Simulation summary

Task: estimate the GGA-PBEsol result for a sheet of VReS2Se2 (on the lattice of MoReS2Se2).
Answer: theoretical smallest direct gap 1.265 eV

Task: estimate the GGA-PBEsol result for Al3InP4 [P-43m] (in the InGa3P4 lattice).
Answer: theoretical smallest direct gap 1.626 eV

Task: estimate the HSE06@PBE result for Al2B3Sb5 [C2].
Answer: theoretical smallest direct gap 1.837 eV

When GeP (C2/m) is measured, the band gap is 0.9 eV.
Q: What does LDA give for monoclinic germanium phosphide?
A: The theoretical smallest direct gap is 0.368 eV.

Q: What does LAK give for Al3InN4 [Cm] (+1.5% strain applied along the [010] axis)?
A: The theoretical smallest direct gap is 3.210 eV.

In the lab, AlSb (zincblende, F-43m) shows a smallest direct gap of 2.3 eV (295 K, critical point E0, electroreflectance).
Q: What does GGA-PBE give for wurtzite AlSb [P63mc]?
A: The theoretical smallest direct gap is 0.930 eV.

Task: estimate the PBE0@PBE result for S2SeSn4Te [Pm].
Answer: theoretical smallest direct gap 1.819 eV

Q: What does LDA give for LiNaO6TaV [R3] ((11-20) plane strained biaxially by -1.2%)?
A: The theoretical smallest direct gap is 2.155 eV.

Task: estimate the LAK result for O8ScTa2Y [C2].
Answer: theoretical smallest direct gap 4.622 eV

Task: estimate the optB88-vdW result for an ultrathin sheet of BrGe2P (+2% in-plane biaxial strain).
Answer: theoretical smallest direct gap 1.210 eV

Q: What does LDA give for O8Si3Sn [Cmmm] ((001) plane strained biaxially by +2%)?
A: The theoretical smallest direct gap is 2.665 eV.

Q: What does GGA-PBE give for Al5InSb6 [P31m] ((10-10) plane strained biaxially by -2.4%)?
A: The theoretical smallest direct gap is 0.580 eV.

Measurements on SrHfO3 (Pnma) find a band gap of 6.1 eV (film, spectroscopic ellipsometry).
Task: estimate the GW (G0W0@PBE) result for SrHfO3 [Amm2] (at 10 GPa).
Answer: theoretical smallest direct gap 5.933 eV

As measured, GaP0.5As0.5 (alloy, F-43m) has a smallest direct gap of 2.04 eV (polycrystal, 1e+17 carriers per cm³, 300 K, electroreflectance).
Q: What does GGA-PBE give for Ga2PAs [Cm]?
A: The theoretical smallest direct gap is 1.121 eV.

Task: estimate the r²SCAN result for C4Fe3Ru [R3] (applied [11-20]–[1-100] shear of +1.12%).
Answer: theoretical smallest direct gap 0.582 eV

Task: estimate the GGA-PBEsol result for Ge3Si11 [R3m] (-1% strain applied along the [0001] axis).
Answer: theoretical smallest direct gap 0.917 eV

Q: What does GLLB-SC give for Ba2BiO6Sb [Fm-3m] ((001) plane strained biaxially by +1.2%)?
A: The theoretical smallest direct gap is 4.200 eV.

Q: What does GGA-PBEsol give for HfO4W [P21] (applied [100]–[010] shear of +4.5%) (remark: doubtful: the gap is so narrow that the bands may be crossed or inverted)?
A: The theoretical smallest direct gap is 0.086 eV.

Q: What does SCAN give for scandium tantalate [Pc] ((010) plane strained biaxially by +2%)?
A: The theoretical smallest direct gap is 3.543 eV.

Task: estimate the HSE06@PBE result for Bi2ClO4Y [P4/mmm] (+0.75% strain applied along the [001] axis).
Answer: theoretical smallest direct gap 2.868 eV

In the lab, unstrained InP (F-43m) shows a band gap of 1.35 eV (300 K).
Task: estimate the WC result for zinc-blende indium(III) phosphide ((001) plane strained biaxially by +2%).
Answer: theoretical smallest direct gap 0.321 eV

In the lab, BN (hexagonal (layered), P63/mmc) shows a smallest direct gap of 6.42 eV (film, 300 K, photocurrent excitation spectroscopy).
Task: estimate the PBE0 result for h-BN [P63/mmc] (at 3 GPa).
Answer: theoretical smallest direct gap 5.272 eV

When H2 (solid, P63/mmc) is measured, the optical gap is 11.1 eV (solid hydrogen, absorption edge, approximate).
Task: estimate the LDA result for hydrogen [P63/mmc].
Answer: theoretical smallest direct gap 6.533 eV

Task: estimate the WC result for N2ScY [I41/amd] (remark: doubtful: the gap is so narrow that the bands may be crossed or inverted).
Answer: theoretical smallest direct gap 0.043 eV